Calculated properties

| compound | symmetry | system | functional | result | measured |
|---|---|---|---|---|---|
| SnAsSe3 | - | sheet | PBEsol | a-axis length 6.859 angstrom; vertical height h between the lowest and highest atoms 3.537 angstrom | - |
| zinc blende gallium nitride | F-43m | - | PBEsol | a-axis length 4.496 angstrom; ρ 6.118 g/cm^3; ⟨d_NN⟩ 1.947 angstrom; average distance from N to its 4 nearest neighbors 1.947 angstrom | a = 4.52 Å (3C, 298 K), density = 6.095 g/cm³ (zincblende) |
| Al2InGa3Sb6 | P31m | Ga-site Si, site fraction 1/9 | PBEsol | a-axis length 7.585 angstrom; cell parameter along the c axis 7.163 angstrom; ⟨d⟩ from the doped site to its 4 NNs 2.634 angstrom; atomic volume change ΔΩ/Ω_0 0.042 % | - |
| ZnHg4S5 | F222 | - | PBE | a-axis length 5.858 angstrom; lattice constant b 5.855 angstrom; cell parameter along the c axis 29.75 angstrom; ρ 6.691 g/cm^3; ⟨d_NN⟩ 2.533 angstrom; average distance from Zn to its 4 nearest neighbors 2.405 angstrom | - |
| antifluorite rubidium telluride | - | - | PBEsol | a-axis length 8.425 angstrom | a = 8.49 Å (powder) |
| zinc metasilicate | R32 | Si-site B, site fraction 1/8 | PBE | a-axis length 4.938 angstrom; cell parameter along the c axis 13.27 angstrom; ⟨d⟩ from the doped site to its 6 NNs 2.108 angstrom; atomic volume change ΔΩ/Ω_0 1.559 % | - |
| TaNbN2 | P-6m2 | Ta-site vanadium, 11.1% V-doped | PBEsol | a-axis length 2.943 angstrom; cell parameter along the c axis 5.513 angstrom; ⟨d⟩ from the doped site to its 6 NNs 2.155 angstrom; atomic volume change ΔΩ/Ω_0 -1.002 % | - |
| fluorite-type strontium fluoride | - | - | PBEsol | a-axis length 5.764 angstrom | a = 5.8 Å |
| GeSi2 | P3m1 | - | PBE | a-axis length 3.936 angstrom; cell parameter along the c axis 9.635 angstrom; ρ 3.309 g/cm^3; ⟨d_NN⟩ 2.397 angstrom; minimum pair distance r_min (H atoms omitted) 2.368 angstrom | - |
| In3AlP4 | P-42m | Se substituting for P, under -2.4% of biaxial strain in the (001) plane, 25% Se | PBEsol | a-axis length 5.657 angstrom; cell parameter along the c axis 6.142 angstrom; ⟨d⟩ from the doped site to its 4 NNs 2.654 angstrom; atomic volume change ΔΩ/Ω_0 4.026 % | - |
| WMoO6 | P4cc | W-site vanadium, site fraction 1/4 | PBE | a-axis length 5.287 angstrom; cell parameter along the c axis 8.260 angstrom; ⟨d⟩ from the doped site to its 5 NNs 1.847 angstrom; atomic volume change ΔΩ/Ω_0 1.756 % | - |
| Mo4S5Se3 | P3m1 | Mo-site Fe (site 3 of 4), 8.33% Fe-doped | rev-vdW-DF2 | a-axis length 3.211 angstrom; cell parameter along the c axis 25.07 angstrom; ⟨d⟩ from the doped site to its 6 NNs 2.376 angstrom; atomic volume change ΔΩ/Ω_0 -0.718 % | - |
| SnGe11 | P3m1 | Ge-site P (site 10 of 11), site fraction 1/44 | PBE | a-axis length 4.143 angstrom; cell parameter along the c axis 20.20 angstrom; ⟨d⟩ from the doped site to its 4 NNs 2.494 angstrom; atomic volume change ΔΩ/Ω_0 0.086 % | - |
| Sb2Se2Te | R-3m | Sb-site Mg, 12.5% Mg-doped | PBE+D3(BJ) | a-axis length 4.060 angstrom; cell parameter along the c axis 28.52 angstrom; ⟨d⟩ from the doped site to its 6 NNs 2.873 angstrom; atomic volume change ΔΩ/Ω_0 -2.514 % | - |
| ThCr2Si2-type LaPd2As2 | - | Pd-site Au, site fraction 1/10 | PBE | a-axis length 4.342 angstrom; cell parameter along the c axis 10.67 angstrom; ⟨d⟩ from the doped site to its 4 NNs 2.657 angstrom; atomic volume change ΔΩ/Ω_0 1.100 % | - |
| RuIrPtNiAl4 | Pmmm | Ag substituting for Pt, 1 in 4 | PBEsol | a-axis length 2.992 angstrom; lattice constant b 5.865 angstrom; cell parameter along the c axis 6.002 angstrom; ⟨d⟩ from the doped site to its 14 NNs 2.809 angstrom; atomic volume change ΔΩ/Ω_0 0.695 % | - |
| mercury(I) sulfate | P2/c | - | r2SCAN+D3(BJ) | a-axis length 6.336 angstrom; lattice constant b 4.389 angstrom; cell parameter along the c axis 8.367 angstrom; ρ 7.102 g/cm^3; ⟨d_NN⟩ 1.688 angstrom; lattice parameter β (conventional cell) 92.41 ° | a = 6.277, b = 4.429, c = 8.36 Å (single crystal, 295 K, single-crystal X-ray diffraction, on the paper's own axes) |
| cadmium zirconate | R3c | Zr-site Y, site fraction 1/6 | PBEsol | a-axis length 5.569 angstrom; cell parameter along the c axis 14.70 angstrom; ⟨d⟩ from the doped site to its 6 NNs 2.244 angstrom; atomic volume change ΔΩ/Ω_0 1.982 % | - |
| GaAl2PAs2 | I-4m2 | As-site Se, 10% Se-doped | PBE | a-axis length 4.003 angstrom; cell parameter along the c axis 17.03 angstrom; ⟨d⟩ from the doped site to its 4 NNs 2.573 angstrom; atomic volume change ΔΩ/Ω_0 0.352 % | - |
| 1T-PtSe2 | P-3m1 | - | PBE+D3(BJ) | a-axis length 3.770 angstrom; cell parameter along the c axis 4.833 angstrom | a = 3.728, c = 5.081 Å (Cd(OH)2 type, 293 K, X-ray powder diffraction) |
| TaSiAs | P4/nmm | - | PBEsol | a-axis length 3.482 angstrom; cell parameter along the c axis 7.858 angstrom; ρ 9.901 g/cm^3; ⟨d_NN⟩ 2.598 angstrom; shortest interatomic contact 2.462 angstrom | a = 3.499, c = 7.857 Å (diffraction) |
| MgCd3Zn2S6 | P3m1 | - | PBE | a-axis length 4.044 angstrom; cell parameter along the c axis 19.96 angstrom | - |
| YPt5 | P6/mmm | Sc substituting for Y, 1 in 6 | r2SCAN | a-axis length 5.302 angstrom; cell parameter along the c axis 4.432 angstrom; ⟨d⟩ from the doped site to its 18 NNs 3.302 angstrom; atomic volume change ΔΩ/Ω_0 -0.479 % | - |
| Ti3Ta2NbC6 | C2/m | - | PBE | a-axis length 10.32 angstrom; lattice constant b 3.124 angstrom; cell parameter along the c axis 8.820 angstrom; ρ 8.644 g/cm^3; ⟨d_NN⟩ 2.192 angstrom; lattice parameter β (conventional cell) 115.1 ° | - |
| CuZnSTe | R3m | - | r2SCAN | a-axis length 3.860 angstrom; cell parameter along the c axis 20.54 angstrom; ρ 5.425 g/cm^3; ⟨d_NN⟩ 2.342 angstrom; shortest interatomic contact 2.249 angstrom | - |
| Ca4PSbO | I4mm | - | PBEsol | a-axis length 4.526 angstrom; cell parameter along the c axis 15.87 angstrom | - |
| BaSi6N8 | Imm2 | - | r2SCAN | a-axis length 7.935 angstrom; lattice constant b 9.354 angstrom; cell parameter along the c axis 4.840 angstrom | a = 7.932, b = 9.344, c = 4.836 Å (powder X-ray diffraction, on the paper's own axes) |
| SnSiO4 | P2 | - | PBE | a-axis length 5.853 angstrom; lattice constant b 5.143 angstrom; cell parameter along the c axis 9.484 angstrom | - |
| Cd6S5Se | P3m1 | - | r2SCAN | a-axis length 4.192 angstrom; cell parameter along the c axis 20.46 angstrom | - |
| indium phosphide | - | - | PBE | a-axis length 5.954 angstrom | a = 5.869 Å (cubic) |
| TaSiC2 | P-4m2 | C-site N, site fraction 1/16 | PBE | a-axis length 3.207 angstrom; cell parameter along the c axis 4.822 angstrom; ⟨d⟩ from the doped site to its 4 NNs 2.003 angstrom; atomic volume change ΔΩ/Ω_0 -0.888 % | - |
| TaNbN | P31m | N-site O (site 1 of 2), site fraction 1/9 | r2SCAN | a-axis length 5.296 angstrom; cell parameter along the c axis 4.973 angstrom; ⟨d⟩ from the doped site to its 6 NNs 2.198 angstrom; atomic volume change ΔΩ/Ω_0 0.170 % | - |